DFT results

Within DFT (PBEsol), ordered GaP<sub>0.5</sub>As<sub>0.5</sub> in P3m1 (+1% biaxial strain in the (0001) plane) is found to have a computed E<sub>g</sub>^dir of 0.674 eV. Measurements on GaP0.5As0.5 (alloy, F-43m) find a smallest direct gap of 2.04 eV (polycrystal, 1e+17 carriers per cm³, 300 K, electroreflectance).

MoSe<sub>3</sub> in P2<sub>1</sub>/c was studied in DFT (LDA), where its density of states N(E) averaged over approximately E<sub>F</sub> ± 0.4 eV equals 0.442 states/eV per atom.

Within DFT (r2SCAN), Li<sub>6</sub>S<sub>2</sub>Se in I4/mmm is found to have a computed E<sub>g</sub>^dir of 3.939 eV.

Within DFT (r2SCAN), Rb<sub>3</sub>NbSe<sub>4</sub> in I-43m is found to have a lowest optical phonon frequency at Γ (imaginary shown as negative) of 37.66 cm-1.

GaInSb2Te6 in Imm2 was studied in DFT (r2SCAN), where its density of states N(E) averaged over approximately E<sub>F</sub> ± 0.2 eV equals 0.391 states/eV per atom.

Pb<sub>3</sub>Bi<sub>2</sub>Se<sub>6</sub> in R-3m was studied in mTASK, where its directionally averaged hole effective mass (harmonic mean) equals 0.344 m₀.

Within DFT (LDA), NiAuIn<sub>2</sub> in R3m is found to have a computed electronic band gap of 0.00 eV.

Ca<sub>3</sub>Cu<sub>2</sub> in P-3m1 was studied in PET-MAD-S 1.6 (machine-learned potential), where its lowest optical phonon frequency at Γ (imaginary shown as negative) equals 75.78 cm-1.

In<sub>2</sub>Al<sub>5</sub>As<sub>4</sub>P<sub>3</sub> in R3m was studied in PET-OMat-S (machine-learned potential) (remark: without LO-TO splitting), where its highest optical phonon frequency at Γ equals 432 cm-1.

Within DFT (r2SCAN), NaCdAs in F-43m is found to have a mean atomic volume of 23.4 Å³/atom. Experiment gives NaCdAs (Pnma) a volume of 22.71 Å³/atom (diffraction).

Ba<sub>2</sub>ZnCdSn<sub>2</sub> in C2/m was studied in DFT (r2SCAN), where its density of states N(E) averaged over approximately E<sub>F</sub> ± 0.4 eV equals 0.275 states/eV per atom and its highest Γ-point phonon frequency of the simulation cell equals 170.5 cm-1.

MoAgZn<sub>2</sub> in P4/mmm was studied in DFT (PBEsol), where its bulk modulus K equals 152 GPa.

Within DFT (PBEsol), CrCu<sub>5</sub> in Cmmm (on the lattice of CrRh5) is found to have a lowest optical phonon frequency at Γ (imaginary shown as negative) of 124.4 cm-1.

Within DFT (PBEsol), Cu2O in Pn-3m is found to have a lowest optical phonon frequency at Γ (imaginary shown as negative) of 67.85 cm-1.

Mg<sub>4</sub>HgZnTe<sub>6</sub> in P3m1 was studied in SevenNet-l3i5 (machine-learned potential), where its lowest optical phonon frequency at Γ (imaginary shown as negative) equals 18.31 cm-1.

Within DFT (PBEsol), Na2MnO2 in P-3m1 is found to have a computed electronic band gap of 0.00 eV.